Simulation summary

At the DFT-PBEsol level, Cu on the Ca site in Li3CaMnN3 (space group R-3) (on 1 of 4 sublattice sites) (remark: doubtful: the moment doesn't fit the electron count, so bands are partly filled on this k-mesh) shows a calculated largest gap near EF of 0.509 eV and a calculated gap between the highest occupied and lowest unoccupied levels of 0.000 eV. When undoped Li3CaMnN3 (R-3) is measured, the band gap is 1.19 eV (powder, diffuse reflectance). At the DFT-PBEsol level, the (1 0 0) facet of HfSnO4 (space group Cmmm) (13.4 Å thin film) shows an ionization potential of 7.50 eV. According to DFT-PBEsol, the (1 1 0) facet of BPC2 (space group P222_1) (8.6 Å thin film) has an E_vac − E_CBM of 4.74 eV. According to DFT-PBEsol, the (1 0 0) facet of NiCu2 (space group Immm) (3.7 Å thin film) (remark: doubtful) has a D(E) averaged from about 0.2 eV below to about 0.2 eV above EF of 0.914 states/eV per atom.